According to DFT (r2SCAN), neutral Sr_Ta in 6H hexagonal perovskite Ba3SrTa2O9 (30-atom cell, from the pure elements) (remark: doubtful: the cell, or its vacuum, may be too small for this result) has an energy of formation of 9.88 eV. According to DFT (r2SCAN), a (101)-oriented surface of Hf5MoRu4 (P4/mmm, #123) (9.5 Å film) has an E_surf of 2.90 J m⁻². At the DFT (PBEsol) level, CaPd4Ga6 (P-6m2, #187) shows an incompressibility of 113 GPa. According to DFT (r2SCAN), Li_Zr in ZrS (P4/nmm, #129) (25% Li) has a cell parameter a of 3.643 angstrom, a length of lattice vector c of 5.346 angstrom, an average bond length at the dopant site (6 nearest neighbors) of 2.591 angstrom and a volume change per atom of -1.442 %. According to hybrid DFT (HSE06), neutral V_K (site 1 of 2) in K2NaSbCl6 (R3, #146) (30-atom cell) has a mean radial displacement of the defect's first coordination shell (positive outward) of 0.096 angstrom and a maximum change in position of a host atom of 0.241 angstrom. According to HSE03, Ga_Ge (site 3 of 3) in LiCo6Ge6 (P-31m, #162) (1 in 18) has a DOS within ~0.4 eV of E_F of 0.319 states/eV per atom. At the DFT (r2SCAN) level, Ni_Zn in CaZnSi (P6_3/mmc, #194) (1 in 8) (remark: doubtful) shows a substitution energy of 0.25 eV. At the PET-OMat-S (machine-learned potential) level, the (010) surface of Cd3SSeTe (Cc) (7.5 Å film) shows an E_surf of 0.21 J m⁻². According to r2SCAN+SOC, neutral C_i in Mg2Ir5AlB2 (P4/mbm, #127) (40-atom cell) has a DOS within ~0.4 eV of E_F of 0.218 states/eV per atom. At the LAK level, a (10-10)-oriented surface of KN3 (R-3m, #166) (10.7 Å film) shows an IP of 4.01 eV. At the DFT (r2SCAN) level, the (110) surface of Ti2Mo2Ru (I4/mmm) (8.7 Å film) shows a DOS within ~0.2 eV of E_F of 0.690 states/eV per atom. According to DFT (PBEsol), KHSe3 (P-1) has an incompressibility of 15 GPa. According to DFT (PBEsol), a neutral Zn vacancy (4-fold site) in ZnV2O4 (R3m) (28-atom cell, from the pure elements) has an energy of formation of 0.89 eV. Experimentally, undoped HZn2BO4 (P21) has a band gap of 5.33 eV (powder, 295 K, diffuse reflectance). According to DD-r2SCANH, neutral V_O (site 4 of 4) in HZn2BO4 (P2_1, #4) (32-atom cell) has a computed widest band gap in the vicinity of the Fermi level of 6.201 eV and a computed highest occupied to lowest unoccupied eigenvalue gap of 6.201 eV. According to BEEF-vdW, C_P (9-fold site) in MgCo6P4 (P-6m2, #187) (1 in 12) has a DOS within ~0.4 eV of E_F of 0.614 states/eV per atom. According to MS2, a neutral N interstitial in Cu3Ge (P63/mmc) (24-atom cell, Cu-rich) (remark: doubtful: it includes the strain energy of another functional's geometry) has an energy of formation of 2.59 eV. At the mBEEF level, a (110) film of ZrO2 (about 7 Å thick) shows an IP of 6.21 eV. According to PET-OMAD-S (machine-learned potential), InGa2Al3P6 (C2) (remark: without LO-TO splitting) has a highest-frequency Γ mode without LO–TO splitting of 429 cm⁻¹. At the DFT (r2SCAN) level, Br_B in AlB2-type TaB2 (1 in 16) shows an average bond length at the dopant site (3 nearest neighbors) of 2.519 angstrom and a volume change per atom of 12.34 %. According to DFT (PBEsol), a (10-11)-oriented surface of VSn (P6/mmm, #191) (7.6 Å film) has an electron work function of 4.44 eV. In the lab, Ga0.5In0.5As (alloy, F-43m) shows a band gap of 0.72 eV (polycrystal, 300 K, direct, n = 5e16 to 2.5e18 cm-3, photoconductivity). According to hybrid DFT (HSE06), a (110)-oriented surface of GaInAs2 (Pmc2_1, #26) (3.6 Å film) has a computed E_gap of 2.31 eV. According to DFT (PBEsol), a (100)-oriented surface of PdAg3 (Pmmn, #59) (7.0 Å film) (remark: doubtful) has an electron work function of 4.70 eV. At the DFT (r2SCAN) level, neutral V_Hf in Hf2SnGeO8 (C2/m, #12) (36-atom cell, from the pure elements) shows an energy of formation of 17.52 eV. According to DFT (LDA), Ti4W4C5 (R3m, #160) has a DOS within ~0.4 eV of E_F of 0.468 states/eV per atom. At the DFT (r2SCAN) level, Nb substituting for In in φ-AgIn2 (I4/mcm) (1 in 16) shows a cell parameter a of 6.860 angstrom, a length of lattice vector c of 5.629 angstrom, an average bond length at the dopant site (15 nearest neighbors) of 3.283 angstrom and a volume change per atom of -1.952 %. At the DFT (LDA) level, Br_F (next to 4 Rb) in Rb3PdF5 (P4/mbm, #127) (1 in 20) (remark: doubtful: it includes the strain energy of another functional's geometry) shows a substitution energy of 2.35 eV. At the DFT (r2SCAN) level, Li3VOF5 (P1, #1) shows a max. atomic spin moment m_s of 0.803 Bohr magnetons. According to hybrid DFT (HSE06), a (0001)-oriented surface of Rh3Al4 (R-3m, #166) (13.4 Å film) has an electron work function of 4.43 eV. According to GAM, a (010)-oriented surface of IrGeP (Pmn2_1, #31) (10.8 Å film) (remark: doubtful) has an electron work function of 4.27 eV. At the hybrid DFT (HSE06) level, Ti12Sn3Pb (Imm2, #44) shows a computed E_gap of 0.00 eV. According to vdW-DF, Cl substituting for O (site 1 of 2) in Sr3IrO6 (R-3) (1 in 24) (remark: not the ground state) has a net magnetic moment of the simulation cell (spin only) of 11 Bohr magnetons and a max. atomic spin moment m_s of 1.497 Bohr magnetons. At the hybrid DFT (HSE06) level, a (100)-oriented surface of Y3Sn7 (Cmmm, #65) (4.4 Å film) (remark: doubtful) shows a DOS within ~0.2 eV of E_F of 0.286 states/eV per atom.